Computed values

| compound | symmetry | system | theory | remark | result | lab value |
|---|---|---|---|---|---|---|
| HfSnK2Se4 | P2/m, No. 10 | Ga replacing Sn, 1 in 4 | vdW-DF-cx | doubtful: it includes the strain energy of another functional's geometry | substitutional energy 0.31 eV | - |
| CsHS2O7 | P-1, No. 2 | - | HSE | - | theoretical E_g^dir 7.436 eV | - |
| Ru3Ta | Pm-3m, No. 221 | - | r²SCAN | - | theoretical energy gap 0.00 eV | - |
| PtIrCa4 | C2/c, No. 15 | - | r²SCAN | - | ΔE_f -0.59 eV/atom | - |
| ordered CdSe0.2Te0.8(100) surface | Imm2, No. 44 | 9.1 Å film | HSE | - | theoretical E_g^dir 2.182 eV | bulk CdSe0.2Te0.8 (alloy, F-43m): band gap 1.43 eV (photoluminescence) |
| Ag6La5Sr | Cmmm, No. 65 | - | r²SCAN | - | ΔE_f -0.26 eV/atom | - |
| RhCoZnAl | F-43m | (110) surface, 10.3 Å film | HSE | - | theoretical energy gap 0.00 eV | - |
| ordered Hf0.6Zr0.2Ti0.2Se2 | - | isolated sheet | HISS | - | ionization potential (IP) 6.38 eV | - |
| AuCaSr2(001) surface | Pnma, No. 62 | 10.7 Å film | GGA-PBEsol | - | surface energy γ 0.61 J/m² | - |
| Cu2Pd5Ti | I4/mmm, No. 139 | - | GGA-PBEsol | - | bulk elastic modulus 196 GPa | - |
| ilmenite SnZnO3 | - | Re replacing Zn, 1 in 8 | revPBE0 | doubtful: differences from other cells or methods may come from unequal k-meshes, smearings or other settings | largest single-site spin moment (m_max) 1.837 μ_B | - |
| Au2YMg2 | I4/mmm, No. 139 | Ag replacing Au, 1 in 10 | optB88-vdW | doubtful: the cell isn't fully relaxed | average DOS within approximately ±0.4 eV of the Fermi level 0.531 states/eV per atom | - |
| Pd2Si | P31m | Cd substituting for Pd (11-fold site), 1 in 18 | MACE-MPA-0 (machine-learned potential) | - | substitutional energy 1.21 eV | - |
| Al8Pt4WRu | C2/m, No. 12 | - | r²SCAN | - | theoretical energy gap 0.00 eV | - |
| ordered CaMg0.5Zn0.5Bi2 | C2, No. 5 | Ga replacing Zn, 1 in 4 | GGA-PBEsol | - | average DOS within approximately ±0.4 eV of the Fermi level 0.261 states/eV per atom | - |
| ScZrIrAg | F-43m | neutral Ir vacancy, 32-atom cell | r²SCAN | - | mean radial displacement of the defect's first coordination shell (positive outward) 0.003 Å; maximum host-atom displacement 0.021 Å | - |
| KZn4P3 | R-3m | (11-20) surface, 10.0 Å film | HSE | - | electron affinity 3.13 eV | - |
| ordered CdSnP1.5Sb0.5 | C2, No. 5 | Si replacing P (site 2 of 2), 1 in 12 | GGA-PBEsol | - | substitutional energy 1.15 eV | - |
| ordered Sn0.125Ge0.75Si0.125 | R3m, No. 160 | C replacing Ge (site 1 of 6), 1 in 24 | r²SCAN | - | cell length a 4.033 Å; lattice constant c 39.48 Å; doped-site bond distance d_avg, averaged over the 4 nearest neighbours 2.127 Å; relative change in volume per atom -3.328 % | - |
| MgCaP | I4/mmm, No. 139 | In replacing Mg, 1 in 10 | r²SCAN | - | cell length a 4.137 Å; lattice constant c 14.97 Å; doped-site bond distance d_avg, averaged over the 8 nearest neighbours 2.943 Å; relative change in volume per atom 0.598 % | - |
| AgTeSe4(110) surface | P2/c, No. 13 | 4.0 Å film | PET-OMAD-S (machine-learned potential) | - | surface energy γ 0.13 J/m² | - |
| ordered In0.6Ga0.4P0.2Sb0.8 | R3m, No. 160 | - | GGA-PBEsol | - | Debye temperature Θ_D from the average sound velocity 215.6 K | - |
| Ni3Cu3Pt2Fe2 | Pm, No. 6 | - | GGA-PBEsol | - | theoretical energy gap 0.00 eV | - |
| Sr3Cu2Ga7 | C2/m | - | GGA-PBEsol | without LO-TO splitting | ω_max(Γ) 226 cm-1 | - |
| CuGePS(11-20) surface | R3m, No. 160 | 9.3 Å film | HSE | - | electron affinity 4.66 eV | - |
| Sn2Si5C2Ge5 | P1 | neutral Ge-on-Sn antisite (next to 4 Ge), 28-atom cell, from the pure elements | HSE | doubtful: it includes the strain energy of another functional's geometry | E_f -0.61 eV | - |
| D03 Fe3Ge | - | Ag replacing Fe (next to 4 Fe and 4 Ge), 8.33% Ag | GGA-PBEsol | - | cell length a 5.714 Å; doped-site bond distance d_avg, averaged over the 8 nearest neighbours 2.563 Å; relative change in volume per atom 4.464 % | - |
| Sn2Pt2NbSc | Pmn2_1, No. 31 | - | GGA-PBEsol | - | cell length a 4.423 Å; unit cell dimension b 8.861 Å; lattice constant c 6.260 Å; mass per unit volume 10.36 g/cm³; nearest-neighbor distance averaged over all atoms 2.661 Å; shortest interatomic distance 2.590 Å | - |
| ordered Cd0.5Zn0.5Te | P-4m2, No. 115 | - | DD-RSH-CAM | - | theoretical widest gap in the density of states around E_F 2.021 eV; theoretical HOMO-LUMO energy gap ΔE_HL 2.021 eV | - |
| Sr4RuO6 | R-3c | - | GGA-PBEsol | - | atomic volume 14.4 Å³ per atom | - |
| ZnCdGeO4 | Cm, No. 8 | neutral F at an interstitial site, 28-atom cell | GGA-PBEsol | - | total spin magnetic moment of the cell 1 μ_B; largest single-site spin moment (m_max) 0.129 μ_B | - |
| Ga3In4P6As | R3m, No. 160 | B replacing Ga (site 1 of 3), 1 in 9 | r²SCAN | - | theoretical widest gap in the density of states around E_F 0.343 eV; theoretical HOMO-LUMO energy gap ΔE_HL 0.343 eV | - |